{"formula": "(010) orthorhombic AlGa2Sb3 surface", "sg": "Imm2, #44", "case": "19.5 Å film", "xc": "DFT-PBEsol", "specific surface energy [J/m^2]": 0.55}
{"formula": "(100) tetragonal Al2GaP3 surface", "sg": "I-4m2, #119", "case": "7.7 Å film", "xc": "HSE06@PBE", "IP [eV]": 6.12}
{"formula": "orthorhombic TiHfN", "sg": "Pmn21, #31", "case": "neutral antisite titanium on the hafnium sublattice, 24-atom cell", "xc": "DFT-PBE", "average DOS within approximately ±0.4 eV of the Fermi level [states/eV per atom]": 0.513}
{"formula": "SnGe3", "sg": "C2/m", "xc": "DFT-PBEsol", "minimum pair distance r_min (H atoms omitted) [Å]": 2.429}
{"formula": "TaNbP4", "sg": "Cm", "xc": "PET-MAD-S 1.6 (machine-learned potential)", "minimum optical phonon frequency ω_min at the Γ point (imaginary modes negative) [cm^-1]": 145.8}
{"formula": "(001) orthorhombic titanium dioxide surface", "sg": "Pnma, #62", "case": "18.0 Å film", "xc": "CHGNet 0.3.0 (machine-learned potential)", "specific surface energy [J/m^2]": 0.69, "measured": "TiO2 (rutile, P42/mnm): mean surface energy 2.2 J/m² (surface enthalpy)"}
{"formula": "Li3Cl2Br", "sg": "C2/m", "case": "Te substituting for Br, 1 in 5", "xc": "DFT (r2SCAN)", "net magnetic moment of the simulation cell (spin only) [μ_B]": 0.999, "largest atomic spin magnetic moment [μ_B]": 0.430}
{"formula": "hexagonal RuMo3Si4", "sg": "P-6m2, #187", "xc": "AM05", "remark": "doubtful: it includes the strain energy of another functional's geometry", "energy of mixing ΔE_mix (reference states: RuSi and MoSi, both in space group P-6m2) [meV atom⁻¹]": -36.18}
{"formula": "NiPtSi2", "case": "(010)-oriented slab, about 12 Å thick (on the ordered crystal's own axes)", "xc": "DFT-PBE", "average DOS within approximately ±0.2 eV of the Fermi level [states/eV per atom]": 0.489}
{"formula": "InP", "case": "(110) film, about 13 Å thick", "xc": "DFT-PBE", "cell length a [Å]": 4.205, "lattice constant b [Å]": 5.947, "mean distance to the closest neighbouring atom [Å]": 2.556, "out-of-plane distance between the outermost atoms [Å]": 11.02}
{"formula": "chalcopyrite lithium indium telluride", "case": "neutral native lithium interstitial, 32-atom cell", "xc": "DFT (r2SCAN)", "displacement d_max of the most displaced host atom [Å]": 0.281}
{"formula": "(010) monoclinic ZnBe3STeSe2 surface", "sg": "Cm, #8", "case": "15.2 Å film", "xc": "r2SCAN+D4", "IP [eV]": 5.90}
{"formula": "SnGeSb2Se2Te3", "sg": "Cm", "case": "(010) surface, 8.9 Å film", "xc": "rSCAN", "remark": "doubtful: it includes the strain energy of another functional's geometry", "specific surface energy [J/m^2]": 0.20}
{"formula": "trigonal Co8NbTa2Ti", "sg": "P3m1, #156", "case": "neutral cobalt vacancy (site 3 of 4), 36-atom cell", "xc": "DFT-PBEsol", "average displacement of first-nearest-neighbor atoms away from the defect site [Å]": -0.098, "displacement d_max of the most displaced host atom [Å]": 0.139}
{"formula": "(110) tetragonal CdCa3O4 surface", "sg": "P4/mmm, #123", "case": "9.5 Å film", "xc": "DFT-PBE", "computed bandgap energy [eV]": 2.06}
{"formula": "(11-20) trigonal PdNa2C2 surface", "sg": "P-3m1, #164", "case": "8.9 Å film", "xc": "HSE06@PBE", "computed lowest direct bandgap [eV]": 1.655, "measured": "bulk PdNa2C2 (P-3m1): smallest direct gap 2.09 eV (powder, diffuse reflectance)"}
{"formula": "Ba3TaTi2O9", "sg": "P4/mmm", "case": "neutral O vacancy (site 2 of 4), 30-atom cell, from the pure elements", "xc": "DFT (r2SCAN)", "remark": "doubtful: it includes the strain energy of another functional's geometry", "E_form [eV]": 6.54}
{"formula": "AlBN2", "sg": "Cm", "xc": "DFT (LDA)", "computed largest energy gap near the Fermi level [eV]": 2.939, "computed HOMO-LUMO energy gap ΔE_HL [eV]": 2.939}
{"formula": "(100) monoclinic Ag2Mo3 surface", "sg": "C2/m, #12", "case": "20.4 Å film", "xc": "rev-vdW-DF2", "work function φ [eV]": 4.42}
{"formula": "monoclinic Re4Nb3TaHf4", "sg": "P2/m, #10", "xc": "TPSS", "remark": "doubtful: it includes the strain energy of another functional's geometry", "ΔH_f [eV atom⁻¹]": -0.27}
{"formula": "marshite (copper iodide)", "case": "(110)-oriented surface, 14.8 Å film", "xc": "DFT-PBEsol", "computed lowest direct bandgap [eV]": 1.492, "measured": "bulk CuI (zincblende, F-43m): band gap 3.1 eV"}
{"formula": "tetragonal CuLaBaBO5", "sg": "P4bm, #100", "xc": "DFT-PBEsol", "cell length a [Å]": 5.523, "lattice parameter c [Å]": 7.514, "measured": "a = 5.574, c = 7.505 Å (diffraction)"}
{"formula": "rhombohedral Sn6CuAu5", "sg": "R-3, #148", "case": "substitutional zinc on the gold site (site 2 of 3), 10% Zn", "xc": "DFT-PBE", "cell length a [Å]": 7.631, "lattice parameter c [Å]": 16.44, "avg. dopant–NN distance (8 neighbors) [Å]": 2.841, "volume change per atom [%]": -0.426}
{"formula": "cubic PbCa3F8", "sg": "Pm-3m, #221", "case": "neutral fluorine vacancy, 24-atom cell, from the pure elements", "xc": "SevenNet-0 (machine-learned potential)", "E_form [eV]": 5.15}
{"formula": "cotunnite (PbCl2)", "sg": "Pnma", "xc": "PBE0", "computed largest energy gap near the Fermi level [eV]": 5.553, "computed HOMO-LUMO energy gap ΔE_HL [eV]": 5.553, "measured": "band gap 4.88 eV (orthorhombic, 298 K)"}
{"formula": "(11-20) hexagonal NbHfN2 surface", "sg": "P-6m2, #187", "case": "7.6 Å film", "xc": "DFT-PBE", "average DOS within approximately ±0.2 eV of the Fermi level [states/eV per atom]": 0.579}
{"formula": "(11-20) trigonal ordered Mg0.5Zn0.5O surface", "sg": "P3m1, #156", "case": "9.9 Å film", "xc": "SevenNet-l3i5 (machine-learned potential)", "specific surface energy [J/m^2]": 1.10}
{"formula": "(100) tetragonal ordered In0.6Al0.4P surface", "sg": "I-4m2, #119", "case": "4.0 Å film", "xc": "DFT-PBE", "IP [eV]": 5.49}
{"formula": "GaAlSb2", "sg": "R3m", "case": "neutral Al-on-Sb antisite (next to 3 Al and 1 Ga), 28-atom cell, from the pure elements", "xc": "SevenNet-0 (machine-learned potential)", "E_form [eV]": 1.41}
{"formula": "orthorhombic Sn3SiGe2", "sg": "Imm2, #44", "case": "substitutional arsenic on the germanium site (next to 2 Ge and 2 Sn), 25% As", "xc": "DFT-PBEsol", "average DOS within approximately ±0.4 eV of the Fermi level [states/eV per atom]": 0.220}
{"formula": "monoclinic InAlSc4N6", "sg": "C2/m, #12", "case": "neutral antisite indium on the scandium sublattice (site 1 of 2), 24-atom cell", "xc": "DFT-PBE", "average displacement of first-nearest-neighbor atoms away from the defect site [Å]": 0.051, "displacement d_max of the most displaced host atom [Å]": 0.065}
{"formula": "rhombohedral TaHfC2", "sg": "R-3m, #166", "case": "substitutional chlorine on the carbon site, 25% Cl", "xc": "DFT-PBE", "average DOS within approximately ±0.4 eV of the Fermi level [states/eV per atom]": 0.449}